1. CdRhF6 in R-3, #148: HSE06 calculated Eg 2.19 eV
2. YGe3O6H3 in R3m, on the lattice of ScGe3O6H3: B3LYP calculated minimum direct band gap 3.829 eV
3. UAu2 in Cmmm, #65: BEEF-vdW near-Fermi-level density of states (DOS, window half-width ≈ 0.4 eV) 1.595 states/eV per atom, maximum spin magnetic moment on a single atom 2.784 μB; vs observed: UAu2 (P6/mmm): ordered moment 1 μB (for U, 2 K, magnetometry and neutron diffraction)
4. TaTi2SiC4 in P3m1, #156, -4.5% biaxial strain in (10-10), no Poisson relaxation: r2SCAN+rVV10 calculated Eg 0.00 eV
5. Ti3WAl2 in P4/mmm, #123: r2SCAN ΔEf -0.33 eV/atom
6. Hg2Cd5S7 in I-4m2, #119, at the lattice parameters of Hg2Zn5S7: PBEsol mean nearest-neighbor separation 2.381 angstrom, mean bond length between the Cd site and its 4 nearest neighbours 2.376 angstrom
7. Au2ScAsSe4 in I-4, #82: PBEsol calculated minimum direct band gap 0.798 eV
8. NbTe in P63/mmc, #194: HSE06 calculated Eg 0.00 eV
9. Cd5BeS5Te in P3m1, #156: HSE06 mean atomic volume 25.2 Å³ per atom
10. CaRhF6 in R-3, #148: r2SCAN lattice constant a 5.196 angstrom, ρ 3.721 g cm⁻³, mean nearest-neighbor separation 1.962 angstrom
11. SnGe3S4 in Pmmm, #47: PET-MAD-S 1.6 (machine-learned potential) wavenumber of the lowest-lying optical phonon at the Brillouin zone centre (negative if imaginary) -157.3 cm-1
12. Mg3Nb6O11 in P-3m1: HSE06 mean atomic volume 11.7 Å³ per atom; vs observed: volume 11.80 Å³/atom (diffraction)
13. HfGeSn2Se8 in P-1, #2: r2SCAN+D3(BJ) ΔEf -0.59 eV/atom
14. Cs2AgCoCl6 in P-3m1, #164: r2SCAN wavenumber of the lowest-lying optical phonon at the Brillouin zone centre (negative if imaginary) 40.44 cm-1
15. MgCdC2N4 in R-3m, #166, at the lattice parameters of MgZnC2N4: PET-OMat-S (machine-learned potential) elastic modulus C11 164.1 GPa, elastic modulus C12 86.02 GPa, elastic modulus C13 134.7 GPa, elastic modulus C33 399.9 GPa, elastic modulus C44 -25.47 GPa
16. Ca4N2Se in Cmcm, #63, pressure: 10 GPa: PBEsol mean atomic volume 17.2 Å³ per atom
17. BaLa2MnS5 in I4/mcm, #140, ferromagnetic order: r2SCAN lattice constant a 8.017 angstrom, lattice parameter c 13.81 angstrom, ρ 4.717 g cm⁻³, mean nearest-neighbor separation 2.639 angstrom; vs observed: BaLa2MnS5 (I4/mcm): a = 7.997, c = 13.854 Å (diffraction)
18. KAuSe2O8 in P-1, #2: PBEsol ρ 3.956 g cm⁻³, mean nearest-neighbor separation 1.782 angstrom, lattice constant a 4.377 angstrom, b-axis lattice constant 5.855 angstrom, lattice parameter c 9.193 angstrom, mean bond length between the Se site and its 4 nearest neighbours 1.682 angstrom
19. Mn4Cu3Al in Immm, at 12 GPa: PBEsol mean atomic volume 10.7 Å³ per atom
20. PbSbSe2I in C2/m: HSE06 mean bond length between the Pb site and its 6 nearest neighbours 3.118 angstrom
21. CuZrP2 in P4/nmm, #129: r2SCAN lattice constant a 3.597 angstrom, lattice parameter c 9.318 angstrom, ρ 5.969 g cm⁻³, mean nearest-neighbor separation 2.516 angstrom, shortest bond length from Cu to its first coordination sphere 2.407 angstrom, longest Cu bond length in the first coordination shell 2.544 angstrom
22. Be2CdHgSe4 in I-42m, #121: PET-OMAD-S (machine-learned potential) (remark: without LO-TO splitting) maximum zone-center phonon frequency (no LO-TO splitting) 486 cm-1
23. I2Br in C2, #5, uniaxially strained by +0.5% along [100]: PBEsol+D3(BJ) (remark: doubtful) directional harmonic mean hole mass ⟨1/mh*⟩⁻¹ 0.972 mₑ
24. ZrSnS2Te2 in P-3m1, #164: rev-vdW-DF2 (remark: doubtful) near-Fermi-level density of states (DOS, window half-width ≈ 0.2 eV) 0.488 states/eV per atom